Computed values

Task: estimate the revPBE+D3 result for rock-salt MgS (space group Fm-3m).
Answer: optical dielectric constant 5.34
Measurements on it find an electronic permittivity of 5.11 (rock-salt).

Task: estimate the r2SCAN+U, Reuss's bound, as under hydrostatic pressure result for rhombohedral BiFeO3.
Answer: bulk modulus 107 GPa
In experiments on BiFeO3 (R3c), the bulk modulus is 100 GPa (powder, synchrotron XRD in a diamond anvil cell at room temperature).

Task: estimate the r2SCAN with its own U and V result for NaYTe4O10 (space group P42/nbc) (on the r2SCAN structure).
Answer: calculated VBM–CBM gap 3.73 eV

Q: What does rVV10 give for rock-salt UO?
A: The local spin moment on U is 1.63 μB.

Q: What does HSEsol give for lacunar spinel GaMo4S8 (space group F-43m, No. 216)?
A: The heat of formation is -0.95 eV/atom.

Q: What does rev-vdW-DF2 give for orpiment (As2S3) (space group P21/c)?
A: The longitudinal wave velocity vl is 3.33 km/s, the shear-wave speed is 2.01 km/s and the T_Debye is 216 K.
Experimentally, As2S3 (amorphous) has a longitudinal speed of sound of 2.6 km/s (298 K), a transverse speed of sound of 1.49 km/s (290 K) and a Debye temperature of 165 K (low-temperature limit).

Q: What does HSE06, corrected for spin-orbit coupling give for chalcopyrite LiGaTe2?
A: The calculated lowest direct bandgap is 2.30 eV.
In the lab, LiGaTe2 (I-42d) shows a band gap of 2.31 eV (chalcopyrite).

Q: What does r2SCAN give for CsCdAuS2 (space group Cmme, No. 67)?
A: The volume is 28.8 Å3/atom.
As measured, it has a volume of 27.93 Å³/atom (diffraction).

Q: What does revTPSS give for CeRhIn5 (space group P4/mmm, No. 123)?
A: The a-axis length is 4.623 Å and the unit cell dimension c is 7.431 Å.
When CeRhIn5 (P4/mmm) is measured, a = 4.656, c = 7.542 Å (single crystal, single-crystal diffraction).

Q: What does HSE06+D3 give for cubic Laves phase PrPt2?
A: The heat of formation is -1.18 eV/atom.

Q: What does B3LYP give for Ti2AlC MAX phase (space group P6_3/mmc, No. 194)?
A: The T_Debye is 728 K.
Experimentally, it has a Debye temperature of 746 K (211 MAX phase, calorimetric).

Q: What does rVV10 give for KV4O10 (space group Cmcm, No. 63) (remark: in its own antiferromagnetic order)?
A: The magnetic moment per atom is 0.00 Bohr magnetons per atom.

Task: estimate the vdW-DF-cx result for cubic ScN.
Answer: a-axis length 4.475 Å
In experiments on ScN (Fm-3m), a = 4.496 Å (NaCl type, 298 K).

Q: What does r2SCAN0 give for SrZrO3 (space group Pnma, No. 62) (on the r2SCAN structure)?
A: The calculated VBM–CBM gap is 6.47 eV.

Task: estimate the OFR2 result for Bi6Cu3S10I (space group Pnma, No. 62).
Answer: volume 23.4 Å3/atom
When it is measured, the volume is 23.98 Å³/atom (296 K, diffraction).

Q: What does HSEsol give for TiOCl (space group Pmmn)?
A: The heat of formation is -2.66 eV/atom.
When TiOCl (Pmmn) is measured, the formation enthalpy is -761.5 kJ/mol (FeOCl type, 298 K).

Task: estimate the rVV10 result for Tl2O (space group R-3m, No. 166).
Answer: a-axis length 3.618 Å and unit cell dimension c 38.122 Å
Experiment gives Tl2O (R-3m) a = 3.516, c = 37.67 Å (trigonal).

Q: What does r2SCAN give for LuNi2B2C (space group I4/mmm, No. 139)?
A: The a-axis length is 3.439 Å and the unit cell dimension c is 10.551 Å.
When it is measured, a = 3.464, c = 10.631 Å (diffraction).

Q: What does r2SCAN+rVV10 give for D024 HfPd3 (space group P63/mmc)?
A: The volume is 15.6 Å3/atom.
Experimentally, it has a volume of 15.57 Å³/atom (diffraction).

Task: estimate the G0W0@r2SCAN result for CaTaO2N (space group Pmc21) (on the r2SCAN structure).
Answer: calculated lowest direct bandgap 2.98 eV
In experiments on CaTaO2N (perovskite, Pnma), the optical gap is 2.4 eV (powder, 298 K, diffuse reflectance onset).

Q: What does MS2 give for orthorhombic perovskite NaMnF3?
A: The orientation-averaged shear modulus G is 26.7 GPa, the isotropic Young's modulus is 70.7 GPa, the ν (polycrystalline) is 0.322, the C11 is 121 GPa, the C12 is 45.2 GPa and the C13 is 54.9 GPa.

Q: What does HSE06 give for CaFe2O4-type SrIn2O4?
A: The a-axis length is 9.847 Å, the cell parameter along the b axis is 3.268 Å and the unit cell dimension c is 11.514 Å.
In the lab, it shows a = 9.809, b = 3.265, c = 11.449 Å (diffraction, on the paper's own axes).

Task: estimate the r2SCAN+rVV10 result for hcp Mg.
Answer: C33 76.6 GPa, C44 23.0 GPa and C66 19.9 GPa
In the lab, it shows a C33 of 61.55 GPa (hexagonal, single crystal, 298 K), a C44 of 16.6 GPa (hcp, single crystal, 298 K) and a C66 of 16.9 GPa (hexagonal, single crystal, 298 K).

Task: estimate the r2SCANh result for Te-I (on the r2SCAN+rVV10 structure).
Answer: calculated lowest direct bandgap 0.72 eV
Experimentally, it has a band gap of 0.33 eV (hexagonal).